First-principles data

We ran r2SCAN-L on hexagonal close-packed nickel and found that its average volume per atom is 11 Å³/atom. As measured, Ni (Fm-3m) has a volume of 10.94 Å³/atom (diffraction).

When Zr2Si (space group P4/nmm) is calculated with PET-MAD-S 1.6 (machine-learned potential), the elastic modulus C44 is 62.27 GPa, the VRH Poisson's ratio is 0.309, the longitudinal wave velocity of the polycrystalline aggregate is 5.438 km/s, the speed of sound (shear waves, polycrystal) is 2.858 km/s and the θD from the mean sound velocity is 351.6 K.

When ordered Ca2AsCl0.5I0.5 (space group R3m, no. 160) (R3m ordered phase, 10% dissimilar pairs) is calculated with GGA-PBEsol, the DOS near EF (about ±0.4 eV) is 0.523 states/eV per atom and the relative energy vs. the R-3m ordering with 40% heteroatomic pairs is 252.4 meV/atom.

We ran SevenNet-0 (machine-learned potential) on Ti3Ni5Al2 (space group P4/mmm, no. 123) and found that its modulus of rigidity (Hill average) is 18.51 GPa, its VRH Young's modulus is 53.37 GPa, its elastic modulus C11 is 152.6 GPa, its elastic modulus C12 is 147.6 GPa, its elastic modulus C13 is 163.8 GPa and its elastic modulus C33 is 204.8 GPa.

When Cu2CdZrTe4 (space group Aem2, no. 39) is calculated with BEEF-vdW, the heat of formation is -0.3 eV per atom.

We ran r²SCAN on ScPt2Cd (space group P4/mmm, no. 123) (under 10 GPa) and found that its lattice parameter a is 3.359 Å, its c lattice constant is 5.826 Å, its ρ is 13.83 g/cm^3, its ⟨dNN⟩ is 2.782 Å, its minimum first-shell distance around Pt is 2.777 Å and its largest Pt–ligand distance in the first coordination shell is 2.949 Å.

When AgCu2Al4 (space group R-3m, no. 166) (under 2 GPa) is calculated with r²SCAN, the lattice parameter a is 2.770 Å, the c lattice constant is 45.87 Å, the ρ is 5.606 g/cm^3, the ⟨dNN⟩ is 2.630 Å, the minimum first-shell distance around Ag is 2.727 Å and the largest Ag–ligand distance in the first coordination shell is 2.770 Å.

When YCo2B2 (space group Fddd, no. 70) is calculated with r²SCAN, the average volume per atom is 12 Å³/atom. As measured, YCo2B2 (I4/mmm) has a volume of 11.84 Å³/atom (diffraction).

When HfTiBr6 (space group P-31m) (+4.5% biaxial strain in the (11-20) plane, other dimensions held) is calculated with r2SCAN+D3(BJ) (remark: doubtful: the run may have ended in a false, metastable or unconverged electronic or spin state), the minimum first-shell distance around Ti is 2.632 Å and the largest Ti–ligand distance in the first coordination shell is 2.636 Å.

When YSeCl (space group Pmmn, no. 59) is calculated with r2SCAN50, the lowest photon energy hν with α ≥ 10 μm⁻¹ is 6.471 eV, the reflectance R at λ = 589 nm is 10.46 %, the n at 589 nm is 1.956, the extinction coefficient at 589 nm is 0.000, the n at 193 nm is 2.935 and the extinction coefficient at 193 nm is 0.075.

When TaNb2VN4 (space group Pmm2, no. 25) is calculated with r²SCAN, the average volume per atom is 10 Å³/atom.

When CaRu2BPb2 (space group P4/mmm, no. 123) (cell parameters taken from CaRu2BGe2) is calculated with MVS, the calculated bandgap is 0.0 eV.

When AgH4WNSe4 (space group I-4, no. 82) (cell parameters taken from AgH4WNS4) is calculated with rev-vdW-DF2, the CBM effective mass is 2.46 m_e.

We ran GGA-PBEsol on Ga2O3 (gallium(III) oxide) (space group Pnma, no. 62) (remark: doubtful: a label or description may not fit the structure that was computed) and found that its average volume per atom is 12 Å³/atom. When Ga2O3 (C2/m) is measured, the volume is 10.44 Å³/atom (273 K, diffraction).

We ran non-SCC DFTB (tight binding) on keatite (silica) (space group P4_32_12, no. 96) (+0.75% [001] uniaxial strain) and found that its average volume per atom is 13 Å³/atom. As measured, unstrained SiO2 (P41212) has a volume of 13.34 Å³/atom (diffraction).

When HfMo2SnS8 (space group P2/m, no. 10) (under 4 GPa) is calculated with HSE, the DOS near EF (about ±0.4 eV) is 0.170 states/eV per atom.